Calculated properties

When GeSi$_{5}$ in P3m1, no. 156 is calculated with HSE06@PBE, the theoretical direct gap E$_{g}$,dir is 1.996 eV.
We ran HSE on In$_{2}$SeS in P$\bar{6}$m2, no. 187 (uniaxial strain ∥ [11$\bar{2}$0]: -0.5%) and found that its theoretical direct gap E$_{g}$,dir is 1.159 eV.
We ran HSE on PbFCl-type SrFCl and found that its theoretical direct gap E$_{g}$,dir is 7.380 eV.
We ran GW (G0W0 from PBE) on Al$_{2}$GaInO$_{6}$ in R3, no. 146 and found that its theoretical direct gap E$_{g}$,dir is 4.978 eV.
We ran GW (G0W0 from PBE) on rock-salt YN in Fm-3m and found that its theoretical direct gap E$_{g}$,dir is 1.131 eV. Measurements on it find a smallest direct gap of 1.45 eV (powder, optical absorption edge).
We ran PBE0 on Al$_{2}$GaScN$_{4}$ in P3m1, no. 156 and found that its theoretical direct gap E$_{g}$,dir is 5.126 eV.
When Ga$_{2}$InSc$_{3}$N$_{6}$ in C2, no. 5 is calculated with DFT-LDA, the theoretical direct gap E$_{g}$,dir is 1.663 eV.
We ran r2SCAN0 on CaMgCl4 in C2/m (+2% uniaxial strain along [010], other dimensions held) and found that its theoretical direct gap E$_{g}$,dir is 7.526 eV.